Ga₄NP₂Sb in Pmm2
functional: SOGGA11
density of states within about 0.4 eV of the Fermi level: 0.177 states/eV per atom

Be₃N₂ in P6₃/mmc
functional: PET-OMat-S (machine-learned potential)
volume: 6.9 Å³/atom
lab value: Be3N2 (Ia-3): volume = 6.75 Å³/atom (diffraction)

Lu₂Te₃ in Fddd, (010) slab, film thickness 11.9 Å
functional: HSE06
mean distance to the nearest neighbour: 2.966 Å
distance between the film's outermost nuclei: 10.02 Å
shortest distance between two atoms: 2.918 Å

La3MoO6 in R-3, neutral O vacancy (next to 1 Mo), 40-atom cell
functional: HSE06
remark: not the ground state
largest shift of a host atom: 0.123 Å

HfNbCN in P3m1, point defect Mo_Hf (next to 6 N), x_Mo = 25%
functional: LDA
density of states within about 0.4 eV of the Fermi level: 0.404 states/eV per atom

Co₂AgAl₄ in R3̄m, (112̄0) slab, film thickness 5.6 Å
functional: EAM (force field)
surface energy: 1.30 J/m2

VSe₂H, point defect Vac_H⁰ in a sheet, 48-site supercell
functional: LDA
net spin moment of the cell: 1 μB
largest spin moment on one atom: 0.317 μB

SrRuIrSi₂ in I4̄m2
functional: MACE-MPA-0 (machine-learned potential)
volume: 18.5 Å³/atom

β-MoGe₂ in I4/mmm, point defect Mn_Mo, 1/9 substitution
functional: HSE06
density of states within about 0.4 eV of the Fermi level: 0.160 states/eV per atom
spin polarisation near the Fermi level: -31.53 %
net spin moment of the cell: 3.062 μB
largest spin moment on one atom: 3.818 μB

Y₂PtSi₃ in P6/mmm, point defect As_Si, 1/12 substitution
functional: r²SCAN
lattice constant a: 8.106 Å
lattice constant c: 4.129 Å
mean distance from the doped site to its 3 nearest neighbours: 2.410 Å
change in volume per atom: 0.519 %

V₃Mo₂ in R3̄m, (112̄0) slab, film thickness 4.2 Å
functional: HISS
work function: 4.49 eV

TaWMo in I4mm, (110) slab, film thickness 13.5 Å
functional: r2SCAN+SOC
work function: 4.66 eV

Ti₂Se in C2/m, (100) slab, film thickness 6.9 Å
functional: HSE06
density of states within about 0.2 eV of the Fermi level: 0.515 states/eV per atom

HgZnTe2 in P1, Bi substituting for Zn (site 1 of 3), 1 in 6
functional: HSE06
theoretical widest gap near the Fermi level: 0.977 eV
theoretical gap between filled and empty levels: 0.000 eV

Ti₄CO₅ in C2/m, (100) slab, film thickness 18.3 Å
functional: r²SCAN
work function: 3.30 eV

BaSnF₆ in Fm3̄m, point defect Cuᵢ⁰, 32-site supercell
functional: MS-B86bl
remark: doubtful
theoretical widest gap near the Fermi level: 1.196 eV